Simulation summary

| formula | symmetry | system | functional | remark | average volume per atom [Å³ per atom] | measured |
|---|---|---|---|---|---|---|
| BrH4ILiNaO2 | Pm | at 4 gigapascals | CHGNet 0.3.0 (machine-learned potential) | - | 13.7 | - |
| Pb5SnTe6 | C2/m | - | HISS | - | 33.9 | - |
| BaGa4Si3 (barium gallium silicide) | P4/mmm | - | AM05 | - | 19.8 | - |
| NiPtAs2 (nickel platinum arsenide) | P-3m1 | - | SevenNet-0 (machine-learned potential) | - | 16.3 | - |
| PtAu3 intermetallic | C2/m | - | HSE06 hybrid DFT | - | 16.9 | - |
| GeMg2Se4 | Fd-3m | - | r2SCAN meta-GGA | - | 23.1 | - |
| BaCrNiAs2 (barium chromium nickel arsenide) | I-4m2 | +3.6% biaxial strain parallel to (100) | r2SCAN meta-GGA | doubtful | 22.2 | - |
| ordered Cd0.8Zn0.2Te | I-4m2 | - | rev-vdW-DF2 | - | 34.7 | - |
| Heusler Ag2InY | - | - | r²SCAN+SOC | - | 21.0 | volume = 20.66 Å³/atom (diffraction) |
| Pt3RhCu2Al6 intermetallic | I4mm | -1% biaxial strain parallel to (001) | r2SCAN meta-GGA | - | 13.7 | - |
| Zn2SnO4 | I-42d | - | SOGGA11 | - | 14.1 | - |
| CuNa2S2Se2Si | Fmm2 | - | PET-OMAD-S (machine-learned potential) | - | 23.2 | - |
| AlCGaO | Pmm2 | - | SCAN+rVV10 | - | 11.6 | - |
| C4Ge2NbSi5 | P3m1 | - | HSEsol | - | 13.3 | - |
| YScPdCu | F-43m | - | DFT (PBEsol) | - | 18.8 | - |
| CHf3N4V2 | P3m1 | - | DFT (PBEsol) | - | 10.6 | - |
| TaNb2Si2 (tantalum niobium silicide) | P4/mbm | - | AM05 | - | 15.5 | - |
| YZrSb (yttrium zirconium antimonide) | P4/nmm | - | optB88-vdW | - | 25.6 | - |
| AlSb (aluminum antimonide) | - | +1.6% biaxial strain parallel to (110) | PET-OMat-S (machine-learned potential) | - | 30.9 | unstrained AlSb (F-43m): volume = 28.86 Å³/atom (diffraction) |
| TiNi6P4 (titanium nickel phosphide) | P-6m2 | - | rVV10 | - | 12.1 | - |
| Ge4NiPtY2Zn2 | C222 | - | HSE03 | - | 17.4 | - |
| In2AlGaTe4 | I-42m | - | HSE06 hybrid DFT | - | 30.9 | - |
| Y2CoPtC (yttrium cobalt platinum carbide) | P4/mmm | - | PET-OMat-S (machine-learned potential) | - | 17.7 | - |
| ordered Mg0.5Zn1.5Pt | Cmmm | - | r²SCAN+SOC | - | 16.1 | - |